Simulation summary

* cubic perovskite KMgH3: the Bethe-Salpeter equation (on r2SCAN's bands) BSE binding energy of the lowest singlet exciton 0.765 eV, splitting between the lowest singlet and the lowest bright exciton 0.000 meV, total oscillator strength density of the lowest-lying bright exciton 43.03 per nm³, oscillator strength of the first bright exciton along its strongest polarization direction 43.0 per nm³, singlet–triplet energy gap ΔE_ST 597.3 meV
* BaTaO2N [P4mm]: DD-r2SCANH with spin-orbit coupling DD-r2SCANH minimum direct gap minus fundamental gap 0.18 eV
* Na5YO4 [Immm]: DFT-r2SCAN formation energy -1.98 eV atom⁻¹
* LiAs [P21/c]: DFT-r2SCAN density 3.76 g/cc, decomposition energy ΔE_d (compound minus competing phases) -7 meV per atom, E_coh 2.80 eV atom⁻¹; vs experiment: density 3.77 g/cm³ (monoclinic, X-ray)
* defect chalcopyrite HgGa2S4 [I-4]: DFT-r2SCAN electron density-of-states effective mass 0.22 mₑ, smallest principal value of the conduction-band effective mass tensor 0.20 mₑ, largest principal value of the conduction-band effective mass tensor 0.29 mₑ, splitting between the lowest and next conduction bands at the conduction band minimum 1.98 eV, valence-band DOS effective mass 3.24 mₑ, hole effective mass in the lightest direction 1.13 mₑ
* Li2PdPtH2 [Pmmm]: DFT-r2SCAN mean atomic volume 9.8 Å3/atom
* LiCaSb [Pnma]: a calculation of effective masses (r2SCAN on HSE06+D3's structure, without spin-orbit coupling) hole effective mass in the lightest direction 0.13 mₑ, effective hole mass m_h* along the direction of largest mass 0.61 mₑ, energy separation to the next band at the valence band maximum 0.24 eV, closest approach in energy of the next band to the lowest conduction band in the vicinity of the CBM 0.00 eV, closest approach in energy of the top valence band to the next lower band around the VBM 0.17 eV, direction-averaged effective mass of electrons or holes, whichever is heavier (r2SCAN) 0.47 mₑ
* As4O4Cl4 [I-4]: r2SCAN+rVV10 density 2.93 g/cc, decomposition energy ΔE_d (compound minus competing phases) 49 meV per atom, E_coh 3.49 eV atom⁻¹
* Zn2Si2O3(PO4)2 [P1]: DFT-r2SCAN (remark: without LO-TO splitting) maximum zone-center phonon frequency (no LO-TO splitting) 1234 cm^-1
* P4S5 [P21/m], gap: HSE06, wavelength: 589, thickness: 500: r2SCAN with independent particles and HSE06's gap, at 589 nm n at 589 nm (for ħω < direct E_g) 2.46, refractive-index anisotropy Δn at 589 nm (when below the direct energy gap) 0.243
* CsAgCl2 [Cmcm]: r2SCAN+rVV10 mean atomic volume 29.0 Å3/atom; vs experiment: volume 29.84 Å³/atom (diffraction)
* Nd2Ti2O7 [P21/c]: DFT-HSE06 (remark: 4f levels left out) calculated direct band gap 4.62 eV
* L10 CoNi [P4/mmm]: phonons alone in PBEsol, with the spins held in order, at 300 K resistivity due to electron-phonon scattering at 300 K 1.89 uOhm cm, electron MFP for e-ph scattering ℓ_e-ph(300 K) 68.6 nm; vs experiment: CoNi (alloy, Fm-3m): resistivity 9 μΩ cm (300 K, four-point probe)
* NaPtH2 [P4/mmm]: DFT-r2SCAN mean atomic volume 11.1 Å3/atom
* LaBO3 [R3m]: r2SCAN, of the electrons alone, at long wavelengths index of refraction 1.936, Δn 0.134; vs experiment: LaBO3 (Pnma): refractive index 1.882 (at 589 nm, greatest principal value)
* Mg2ZnAs2 [P42/nmc]: DFT-HSE06 formation energy -0.50 eV atom⁻¹
* WO2Br2 [Cc]: r2SCAN+D4 formation energy -1.57 eV atom⁻¹; vs experiment: WO2Br2 (phase not stated): formation enthalpy -710.4 kJ/mol (single crystal)
* Cu2HfBr6 [R-3]: r2SCAN+rVV10 density 5.47 g/cc, decomposition energy ΔE_d (compound minus competing phases) 34 meV per atom, E_coh 3.64 eV atom⁻¹
* LiMgCd [I4mm]: r2SCAN, for the best-conducting or the mean polarisation ħω_p of the lowest plasmon (most conductive polarisation or polarisation average) 9.80 eV
* Rb2OTe [P31m]: an optimally tuned hybrid with spin-orbit coupling calculated band gap 4.26 eV
* Zr2Cu [I4/mmm]: DFT-PBE formation energy -0.15 eV atom⁻¹; vs experiment: formation enthalpy -32.85 kJ/mol (high-temperature calorimetry)
* LiSb2 [Fm-3m]: DFT-r2SCAN density 5.72 g/cc, decomposition energy ΔE_d (compound minus competing phases) 146 meV per atom, E_coh 2.41 eV atom⁻¹, density of states at the Fermi level 0.37 per eV per atom
* Sc2Al2SiC3O2 [P3m1]: DFT-r2SCAN mean atomic volume 11.4 Å3/atom
* ZrRh [Cmcm]: DFT-r2SCAN formation energy -0.87 eV atom⁻¹
* CdHfN2 [R-3m]: DFT-r2SCAN mean atomic volume 12.7 Å3/atom
* CaBr2 [R-3m]: r2SCAN+rVV10 magnetization M 0.00 Bohr magnetons per atom
* GeSb2O6 [P312]: DFT-r2SCAN magnetization M 0.00 Bohr magnetons per atom
* RbErO2 [R-3m]: DFT-HSE06 (remark: 4f levels left out) calculated direct band gap 5.31 eV
* HfZrSeS5 [Pm]: r2SCAN+rVV10 electron density-of-states effective mass 1.18 mₑ, splitting between the lowest and next conduction bands at the conduction band minimum 0.66 eV, valence-band DOS effective mass 2.56 mₑ, hole effective mass in the lightest direction 0.58 mₑ, energy separation to the next band at the valence band maximum 0.37 eV, closest approach in energy of the next band to the lowest conduction band in the vicinity of the CBM 0.58 eV
* Ti4Ru3Cu2 [I4/mmm]: DFT-PBE mean atomic volume 14.2 Å3/atom
* Lu3YSn2C2 [P3m1]: DFT-PBEsol mean linear thermal expansion coefficient at 300 K (full QHA, PBEsol) 12.5 ×10⁻⁶ K⁻¹, PBEsol percentage of the other modes' thermal expansion cancelled at 300 K by phonons that stiffen on expansion 0.0 %
* CaPdAl [Cmcm]: DFT-r2SCAN degree of current spin polarization (negative when minority-spin dominated) 0.0 %